CaHfTiPt2 (space group I-4m2) | HSE | bulk elastic modulus: 119 GPa
tetragonal AgCu2AuSn2 (space group I4mm, no. 107) | HSE | electronic density of states near the Fermi level (within about 0.2 eV): 0.276 states/eV per atom
orthorhombic HfTa3C4 (space group Cmmm, no. 65) | DFT-LDA | E_form: -0.8 eV per atom
monoclinic MgPb2SnTe4 (space group P2/m, no. 10) | HSE | E_form: -0.5 eV per atom
tetragonal Zn4Se2STe (space group I-42m, no. 121) | HISS+SOC (remark: doubtful: it includes the strain energy of another functional's geometry) | enthalpy of mixing ΔH_mix from the I-42m end members Zn4Se3Te and Zn4S3Te: -2.151 meV atom⁻¹
hexagonal BeO (space group P63/m, no. 176) | HSE | calculated lowest direct bandgap: 8.340 eV; vs measured: BeO (wurtzite, P63mc): band gap 10.6 eV
cubic CdZrIrNi (space group F-43m, no. 216) | optB86b-vdW | atomic volume: 16 Å³/atom
V2Fe (space group Cmcm), on the lattice of Ti2Fe | DFT-LDA | electronic density of states near the Fermi level (within about 0.2 eV): 1.212 states/eV per atom | near-E_F spin polarization: 40.12 % | maximum local spin moment: 0.901 μ_B
monoclinic N2S3O (space group Cc, no. 9), at p = 2 GPa | r2SCAN+D3(BJ) | lowest ω_opt(Γ) (< 0 if imaginary): 73.67 cm^-1
monoclinic Li3PSSe3 (space group Cm, no. 8) | r²SCAN (remark: without LO-TO splitting) | highest-frequency Γ mode without LO–TO splitting: 512 cm^-1
Pt5Cu (space group Cmmm) | HSE | calculated energy gap: 0.0 eV
rhombohedral V2Nb2MoWP6 (space group R3, no. 146) | optB86b-vdW | atomic volume: 15 Å³/atom
monoclinic Ta3AgAu2 (space group C2/m, no. 12) | HSE | atomic volume: 17 Å³/atom
monoclinic Hf4Ga3Si5 (space group Cm, no. 8) | GGA-PBEsol (remark: without LO-TO splitting) | highest-frequency Γ mode without LO–TO splitting: 377 cm^-1
monoclinic Na2AcScSe4 (space group P2/m, no. 10) | GGA-PBEsol (remark: without LO-TO splitting) | highest-frequency Γ mode without LO–TO splitting: 231 cm^-1
hexagonal CaZnOS (space group P63mc, no. 186), under uniaxial strain of +0.75% in the [11-20] direction | r²SCAN | mean transverse normal strain: -0.234 %
tetragonal CrPt5 (space group P4/mmm, no. 123) | MS-B86bl | calculated energy gap: 0.0 eV
trigonal Pt2Zn2Sn (space group P-3m1, no. 164) | SevenNet-0 (machine-learned potential) (remark: without LO-TO splitting) | highest-frequency Γ mode without LO–TO splitting: 183 cm^-1
orthorhombic ordered Sn0.25Si0.25Ge0.5 (space group Pmm2, no. 25), under uniaxial strain of -1.6% in the [100] direction | r²SCAN | atomic volume: 25 Å³/atom
cubic Be3ZnSe4 (space group P-43m, no. 215), at p = 4 GPa | GGA-PBEsol | atomic volume: 17 Å³/atom
tetragonal Na4Be4AsP3 (space group I4mm, no. 107), at p = 3 GPa | r2SCAN+D4 | atomic volume: 15 Å³/atom
rhombohedral CaAl2B2O7 (space group R32, no. 155) | GGA-PBEsol | C33: 167.5 GPa | C44: 15.48 GPa | Hill-averaged Poisson ratio: 0.349 | aggregate compressional wave velocity V_P: 7.853 km s⁻¹ | polycrystalline shear wave velocity: 3.785 km s⁻¹ | Debye temperature Θ_D from the average sound velocity: 537.4 K
SrAlInSnO6 (space group R3) | r²SCAN | calculated energy gap: 3.5 eV
tetragonal Ta3Ru (space group P4/mmm, no. 123) | r2SCAN+rVV10 | atomic volume: 17 Å³/atom
tetragonal AgIn (space group I41/amd, no. 141) | r²SCAN | bulk resistivity × MFP, basal plane: 9.021 10⁻¹⁶ Ω m² | ρ_0 × λ (∥ c): 8.845 10⁻¹⁶ Ω m²
Ga3AlNAs3 (space group Pm), +0.5% biaxial strain in the (001) plane | r²SCAN | calculated energy gap: 0.0 eV
ErVO4 (space group I41/a) | PBEsol+SOC | magnetization M: 0.5 μB per atom
TiAg3S4 (space group P-43m) | r²SCAN | mass per unit volume: 3.806 g/cc | mean distance to the closest neighbouring atom: 2.377 Å | length of lattice vector a: 6.019 Å | average distance from the S site to its 4 nearest neighbors: 2.462 Å
Hg2Cd2SeTe3 (space group Fmm2) | GGA-PBEsol (remark: without LO-TO splitting) | highest-frequency Γ mode without LO–TO splitting: 175 cm^-1
tetragonal TaV3Pt4 (space group I4/mmm, no. 139) | HISS | calculated energy gap: 0.0 eV
tetragonal ZrAgAl (space group I4mm, no. 107) | GGA-PBEsol | E_form: -0.3 eV per atom
tetragonal Al2Te5 (space group I4/m, no. 87) | PET-OMAD-S (machine-learned potential) | atomic volume: 30 Å³/atom